How well do first-principles methods describe Hg2GeSe4 (I-4)?

### Volume
| source | value | notes |
|---|---|---|
| HSEsol | 26.02 Å³/atom | calculated |
| GGA-PBEsol | 26.1 Å³/atom | calculated |
| r²SCAN | 27.2 Å³/atom | calculated |
| HSE06+D3 | 25.44 Å³/atom | calculated |
| RPBE | 30.89 Å³/atom | calculated |
| r²SCANh | 27.06 Å³/atom | calculated |
| PET-OMAD-S (machine-learned potential) | 25.97 Å³/atom | calculated |
| DFT-LDA | 25.08 Å³/atom | calculated |
| CHGNet 0.3.0+D3(BJ) (machine-learned potential) | 26.42 Å³/atom | calculated |
| r²SCAN+rVV10 | 26.4 Å³/atom | calculated |
| expt. | 25.93 Å³/atom | diffraction |
| expt. | 25.87 Å³/atom | 150 K, diffraction |

### Lattice constant a
| source | value | notes |
|---|---|---|
| r²SCAN | 5.76 Å | calculated |
| DFT-LDA | 5.626 Å | calculated |
| expt. | 5.678 Å | low-temperature tetragonal |
| expt. | 5.674 Å | low-temperature tetragonal, 150 K |
| expt. | 5.691 Å | tetragonal, low-temperature modification |

### Lattice constant c
| source | value | notes |
|---|---|---|
| DFT-LDA | 11.09 Å | calculated |
| r²SCAN | 11.48 Å | calculated |
| expt. | 11.32 Å | tetragonal, low-temperature modification |
| expt. | 11.258 Å | diffraction |